Simulation summary

DFT-r2SCAN run on Ta5NbC6 (C2/m) finished: K0 = 335 GPa
DFT-r2SCAN run on Ta4CN3 (P63/mmc) finished: K0 = 349 GPa
DFT-r2SCAN run on Ba2SrH4(CN2) (P4/mbm) finished: K0 = 42 GPa
r2SCAN+U+rVV10 run on Fe17O18 (P-1) finished: K0 = 169 GPa
r2SCAN+rVV10 run on BiSbTeSe2 (R3m) finished: K0 = 34 GPa [experiment: BiSbTeSe2 (alloy, R-3m): bulk modulus = 46.5 GPa (high-pressure X-ray diffraction)]
r2SCAN+rVV10 run on Ca4MgSe5 (I4/m) finished: K0 = 56 GPa
r2SCAN+rVV10 run on Sr8O7 (P4/mmm) finished: K0 = 79 GPa
DFT-PBEsol run on Ba2Nd2Cd2H (I-4) finished: K0 = 29 GPa